Simulation summary

SrPdZn (P-6m2) | MS2 (remark: doubtful: the cell isn't fully relaxed) | cell volume per atom: 23.8 Å3/atom
HgTe (F-43m), biaxially strained by +1% in the (110) plane | PBEsol+SOC | cell volume per atom: 34.8 Å3/atom [observed: unstrained HgTe (F-43m): volume 33.70 Å³/atom (diffraction)]
Sb2Se3 (P2_1/m) | DFT (LDA) (remark: doubtful: it relaxed to a cell whose proportions differ from the given one's by over 8%) | cell volume per atom: 26.8 Å3/atom [observed: Sb2Se3 (Pnma): volume 26.92 Å³/atom (diffraction)]
B19 MoRh | HISS | cell volume per atom: 14.1 Å3/atom
Mo2Rh (I4/mmm) | vdW-DF2 | cell volume per atom: 16.3 Å3/atom
LaMnSi3 (I4mm) | WC | cell volume per atom: 17.2 Å3/atom
ordered Zr0.75Hf0.25N (Pmm2) | DFT-PBEsol | cell volume per atom: 11.7 Å3/atom
CuIrZr (Cmcm) | TM | cell volume per atom: 16.1 Å3/atom
SbTe5 (P2/m) | PET-OMAD-S (machine-learned potential) | cell volume per atom: 31.2 Å3/atom
ScTe2Tl (R3m) | DFT (LDA) | cell volume per atom: 29.5 Å3/atom
As2ScTi2Zr (I4mm) | TM | cell volume per atom: 17.5 Å3/atom
BeS3Zn2 (Imm2), under an applied pressure of 9 GPa | DFT-PBEsol | cell volume per atom: 15.9 Å3/atom
MgGa2GeN4 (I-42m), -1% uniaxial strain along [001] | BEEF-vdW | cell volume per atom: 11.9 Å3/atom
AuCuF6 (R-3) | DFT (LDA) (remark: doubtful: it relaxed to a cell whose proportions differ from the given one's by over 8%) | cell volume per atom: 11.7 Å3/atom
KNa3S4Ti (P-43m) | PET-MAD-S 1.6+D3(BJ) (machine-learned potential) | cell volume per atom: 31.0 Å3/atom
AlNb2V3 (R-3m), biaxially strained by +1.2% in the (11-20) plane | PET-OMAD-S (machine-learned potential) | cell volume per atom: 15.0 Å3/atom